Crystal, Symmetry, System, Functional, Result, experiment
tetragonal Sr2RbCsI6, "P4/mmm, no. 123", -, PBEsol, density ρ 3.771 g/cc; average distance from each atom to its closest neighbor 3.428 Å; a-axis lattice constant 6.335 Å; c lattice constant 12.67 Å; average of the 6 shortest interatomic distances from the Sr site 3.168 Å, -
NbSn2S3Se3, P3m1, -, PBE, electronic DOS in a window of about ±0.2 eV centered on the Fermi energy 0.258 states/eV per atom, -
trigonal Zn4S2SeTe, "P3m1, no. 156", "P3m1 ordering, 40% unlike pairs", PET-OMat-S (machine-learned potential), energy measured from that of the P3m1 ordering with an unlike-pair fraction of 20% 0.720 meV per atom, -
columbite-type SnO2, -, -, PBEsol, a-axis lattice constant 4.748 Å; cell length b 5.757 Å; c lattice constant 5.254 Å; density ρ 6.971 g/cc; average distance from each atom to its closest neighbor 2.043 Å, "a = 4.714, b = 5.727, c = 5.214 Å (powder, X-ray diffraction, on the paper's own axes); SnO2 (tetragonal, P42/mnm): density 7 g/cm³"